Simulation summary

Compound, Symmetry, Method, Elastic shear modulus [GPa], Young's modulus of elasticity [GPa], Poisson's ratio (μ), ρ_calc [g/cm^3], Hydrostatic bulk modulus [GPa], Elastic anisotropy (universal index), experiment
BaTe2O6, Cmcm, r2SCAN meta-GGA, 38.2, 100, 0.31, 6.12, 77.8, 3.2, bulk modulus 88 GPa (synchrotron X-ray diffraction in a diamond-anvil cell)
TiVZn, P21/m, r2SCAN meta-GGA, 64.7, 163, 0.26, 6.07, 112, 0.61, -
Al2Au3Y, Cmmm, r2SCAN meta-GGA, 53.5, 140, 0.31, 10.8, 124, 0.09, -
BaAgNiF6, C2, r²SCAN+U, 11.8, 33.1, 0.41, 4.64, 57.5, 12, -
As2CaLaRh2, Imm2, r2SCAN meta-GGA, 31.6, 85.9, 0.36, 6.89, 100, 0.23, -
HgMoO4, C2/c, r2SCAN meta-GGA, 33.8, 87.6, 0.30, 7.24, 55.9, 1.9, -
P3TeY4, P63/mmc, r2SCAN meta-GGA, 57.0, 139, 0.22, 4.90, 83.5, 0.13, -
InMoO4, C2/c, r²SCAN+U, 58.0, 155, 0.34, 6.61, 150, 1.1, -
BGaH6, C2/c, r²SCAN+rVV10, 6.0, 15.0, 0.25, 1.84, 8.8, 0.89, -
Cd23Th6, Fm-3m, r2SCAN meta-GGA, 33.0, 85.8, 0.30, 9.59, 72.2, 0.23, -
Ba2Cu2GaF12, P-1, r2SCAN meta-GGA, 29.6, 77.3, 0.30, 5.20, 65.2, 0.49, -
BCr, Cmcm, r2SCAN meta-GGA, 240, 562, 0.17, 6.31, 285, 0.07, "density 6.05 g/cm³ (orthorhombic (ξ), pycnometry), bulk modulus 269 GPa (powder, X-ray diffraction under hydrostatic compression)"
CoO9Ru2Sr3, P-3m1, r²SCAN+U, 79.6, 205, 0.29, 6.06, 160, 0.01, -
Cs2LiAl3F12, R-3m, r2SCAN meta-GGA, 34.1, 85.6, 0.26, 3.93, 56.2, 0.85, -
Sr4Sn4O11, Pm, r2SCAN meta-GGA, 71.8, 182, 0.27, 6.25, 130, 0.08, -
CoEr8Ga3, P63mc, r2SCAN meta-GGA, 34.9, 88.4, 0.27, 9.30, 62.4, 0.49, -
Ni3Ir, Pnma, r2SCAN meta-GGA, 110, 287, 0.30, 13.1, 244, 0.24, -
Ca2Rh4ZnSb3, P-4m2, r2SCAN meta-GGA, 29.8, 82.2, 0.38, 7.58, 110, 0.32, -
BaZn, Pm-3m, r2SCAN meta-GGA, 15.7, 38.4, 0.22, 4.96, 23.0, 0.12, -
Cu3Mg2Y, P63/mmc, r2SCAN meta-GGA, 34.3, 88.9, 0.29, 5.17, 72.3, 0.03, -
AlLaO8V2, P-3m1, r2SCAN meta-GGA, 42.6, 114, 0.34, 4.03, 117, 0.75, -
Mg5Zn6, Cmmm, r2SCAN meta-GGA, 37.3, 92.6, 0.24, 4.45, 57.8, 0.79, -
TlCl, Cmcm, r²SCAN+rVV10, 8.3, 22.4, 0.35, 6.78, 23.8, 3.6, "TlCl (CsCl type, Pm-3m): Poisson's ratio 0.33 (300 K, Hill average from single-crystal constants, ultrasonic pulse); TlCl (Pm-3m): shear modulus 9.3 GPa, Young's modulus 24 GPa, density 7 g/cm³ (288 to 298 K), bulk modulus 23.8 GPa"
As2BaCoNi, I-4m2, r2SCAN meta-GGA, 38.2, 97.6, 0.28, 6.74, 72.7, 0.91, -